crystal & symmetry & case & method & remark & formation energy [eV per atom] & experiment \\
\hline
Mn$_{2}$FeGeN & I4/mcm & - & r2SCAN & doubtful: a missing or small moment may come from starting with too little spin, or none & 0.07 & - \\
Fe4CoNiSn6 & Immm & - & PBEsol & - & -0.10 & - \\
GaAl$_{3}$As$_{2}$PBi & Cm & - & PET-OMAD-S (machine-learned potential) & - & -0.24 & - \\
CaPdMnGe$_{2}$ & I$\bar{4}$m2 & - & HSE06 & doubtful: it includes the strain energy of another functional's geometry & -0.62 & - \\
vanadium aluminium carbide & R3m & - & TM & doubtful: it includes the strain energy of another functional's geometry & -0.57 & V2AlC (P63/mmc): formation enthalpy -188.3 kJ/mol (298 K, from measured equilibrium temperature) \\
NiAsO4 & I41md & - & LDA & doubtful: it includes the strain energy of another functional's geometry & -1.27 & - \\
BaIr & Pnma & - & r2SCAN & doubtful & -0.31 & - \\
La$_{2}$AgIn$_{3}$ & P3m1 & - & PET-OMAD-S (machine-learned potential) & - & -0.53 & - \\
Hf2NbSnS8 & P2/m & sheet, 1 layer & HSE06+D3(BJ) & doubtful: it includes the strain energy of another functional's geometry & -1.20 & - \\
Ca$_{6}$NiAs$_{2}$ & P$\bar{6}$2m & - & PET-OMat-S (machine-learned potential) & - & -0.62 & - \\
BeAg2SnTeS3 & P1 & - & HSE06 & - & -0.45 & - \\
SrCaCo$_{4}$B$_{4}$ & F222 & - & HSE06 & doubtful: it includes the strain energy of another functional's geometry & -0.04 & - \\
NaTeAsO$_{5}$ & P$\bar{1}$ & - & PBEsol & - & -1.41 & - \\
Ag$_{3}$SiTe$_{4}$ & Pmn2$_{1}$ & - & PBEsol & - & -0.02 & - \\
CsLi3Ta2Nb2S12 & C2/m & - & TM & doubtful: it includes the strain energy of another functional's geometry & -1.03 & - \\
Sn$_{2}$Ge$_{2}$SeS$_{5}$ & P2$_{1}$ & - & PET-MAD-S 1.6 (machine-learned potential) & doubtful: it includes the strain energy of another functional's geometry & -0.45 & - \\